{"compound": "hexagonal rhenium diboride", "space_group": "P63/mmc, no. 194", "system": "under uniaxial strain of -1% in the [1-100] direction", "method": "PBEsol+SOC", "calculated band gap [eV]": 0.0}
{"compound": "awaruite (Ni3Fe)", "system": "+2.4% (001) biaxial strain, out-of-plane dimension fixed", "method": "PBEsol", "density of states within about 0.2 eV of the Fermi level [states/eV per atom]": 0.769, "mean Fermi velocity [10⁵ m/s]": 3.132, "spin polarisation near the Fermi level [%]": -60.56, "largest spin moment on one atom [μB]": 2.889, "energy relative to the unstrained cell [meV/atom]": 17.14, "mean in-plane stress, positive in tension [GPa]": 10.33, "experiment": "unstrained Ni3Fe (Cu3Au type (L1_2), Pm-3m): ordered moment = 2.97 μB (for Fe, 298 K, neutron diffraction and magnetization)"}
{"compound": "Co3 Fe2 Ni1", "space_group": "Cm, no. 8", "system": "biaxial ε_∥ = +1.5%, (100) plane", "method": "SevenNet-0 (machine-learned potential)", "energy relative to the unstrained cell [meV/atom]": 2.344, "mean in-plane stress, positive in tension [GPa]": 2.258}
{"compound": "cubic BaSnO3", "space_group": "Pm-3m", "system": "started as R3m", "method": "rigid-ion Morse (force field)", "volume [Å³ per atom]": 14, "experiment": "volume = 13.87 Å³/atom (diffraction)"}